DFT results

HSE06 hybrid DFT gives K$_{3}$TaSeTe$_{3}$ (Cm, No. 8) (50% unlike-species pairs, Cm ordering) a calculated energy band gap of 2.0 eV.
HSE06 hybrid DFT gives GaBSb$_{2}$ (P-4m2, No. 115) a calculated direct gap E$_{g}$,dir of 0.609 eV.
DFT (PBEsol) predicts that chalcopyrite silver indium sulfide (I-42d, No. 122) has a formation energy per atom of -0.4 eV per atom.
DFT-LDA gives C12H14Cl4N4O2Pt (P-1) (at 6 GPa) (remark: doubtful) a harmonic average of the effective mass of holes over crystal directions of 4.553 mₑ.
r2SCAN meta-GGA predicts that Hg$_{4}$CdSe$_{2}$Te$_{3}$ (R3m, No. 160) has a formation energy per atom of -0.3 eV per atom.
r²SCAN+rVV10 predicts that NbCoSe$_{2}$ (niobium cobalt selenide) (P-4m2, No. 115) (under biaxial strain of +1.2% in the (001) plane) has a magnetic moment per atom of 0.2 μB per atom.
DFT-LDA predicts that W$_{3}$VS$_{3}$Se$_{5}$ (P3m1, No. 156) (remark: doubtful: it includes the strain energy of another functional's geometry) has a formation energy per atom of -0.7 eV per atom.
DFT (PBEsol) predicts that Lu2CuN3 (Immm) (on the lattice of La2CuN3) has a D(E) averaged from about 0.2 eV below to about 0.2 eV above E$_{F}$ of 0.537 states/eV per atom.
LDA+U predicts that CuInSbSe$_{4}$ (Imma, No. 74) has a D(E) averaged from about 0.4 eV below to about 0.4 eV above E$_{F}$ of 0.366 states/eV per atom.
HISS gives Chevrel-phase Mo$_{3}$Te$_{4}$ a V/N of 26 Å³/atom. As measured, it has a volume of 24.94 Å³/atom (293 K, diffraction).
MEAM (force field) predicts that Fe$_{6}$Co$_{2}$MnNi intermetallic (I4mm, No. 107) (57% unlike-species pairs, I4mm ordering) has a V/N of 12 Å³/atom.
DFT-LDA gives ilmenite-type MgGeO3 (R-3) (-1.5% uniaxial strain along [1-100]) an electron band mass of 0.34 mₑ.
r2SCAN meta-GGA predicts that CaGe$_{4}$O$_{9}$ (C2, No. 5) (under biaxial strain of +0.5% in the (010) plane) has a lattice parameter a of 7.254 Å, a unit-cell parameter b of 11.07 Å, a unit-cell edge length c of 4.751 Å, a ρ$_{calc}$ of 4.602 g cm⁻³, an average nearest-neighbour interatomic distance of 1.809 Å and a minimum first-shell coordination distance d$_{min}$ of O of 1.746 Å. Experiment gives unstrained CaGe4O9 (hexagonal) a density of 4.61 g/cm³.
PET-MAD-S 1.6 (machine-learned potential) predicts that Y$_{3}$RuSn$_{3}$Ge$_{2}$ (yttrium ruthenium tin germanide) (P-62m, No. 189) has a V/N of 22 Å³/atom.
DFT (PBEsol) predicts that Fe3Mn (P2/m) has a D(E) averaged from about 0.2 eV below to about 0.2 eV above E$_{F}$ of 1.050 states/eV per atom, an average electron speed at the Fermi level of 2.656 10⁵ m/s, a spin polarization near the Fermi level of 42.89 % and a max. atomic spin moment m$_{s}$ of 2.144 μB.
v2-sregTM predicts that PtSi$_{4}$ (platinum silicide) (Ccce, No. 68) (7.5 GPa) has a D(E) averaged from about 0.2 eV below to about 0.2 eV above E$_{F}$ of 0.107 states/eV per atom.
HSE06 hybrid DFT gives Cu2Ga4S6IBr (P1) a calculated energy band gap of 2.2 eV.
vdW-DF-cx predicts that SrCa$_{3}$Mg$_{4}$ intermetallic (P4/mmm, No. 123) has a formation energy per atom of -0.1 eV per atom.
PET-OMat-S (machine-learned potential) gives La2Ni3MnGa4 (P-4m2) a V/N of 18 Å³/atom.
r²SCAN+D3(BJ) predicts that C$_{6}$H$_{4}$INO$_{2}$ (P-1, No. 2) (1.5 GPa) (remark: doubtful: two programs disagree under rVV10) has a harmonic average of the effective mass of holes over crystal directions of 1.384 mₑ.
DFT (PBEsol) gives Ba$_{2}$Sc$_{2}$O$_{5}$ (barium scandium oxide) (C2/m, No. 12) an onset of the high-absorption region (α ≥ 10/μm) of 4.325 eV, a reflectance at 589 nm of 13.89 %, a real refractive index (589 nm) of 2.188, an extinction coefficient at 589 nm of 0.000, a real refractive index (193 nm) of 2.266 and an extinction coefficient at 193 nm of 1.321.
MS-B86bl predicts that NbWMo6 (P4/mmm) has a reflectance at 589 nm of 58.42 %, a real refractive index (589 nm) of 3.944, an extinction coefficient at 589 nm of 3.675, a real refractive index (193 nm) of 0.871 and an extinction coefficient at 193 nm of 3.214.
r²SCAN+rVV10 gives Zr$_{2}$MoSn$_{2}$Se$_{10}$ (zirconium molybdenum tin selenide) (P3m1, No. 156) a V/N of 25 Å³/atom.
SevenNet-0 (machine-learned potential) predicts that Au$_{2}$HgSiSTe$_{3}$ (Cm, No. 8) has a V/N of 29 Å³/atom.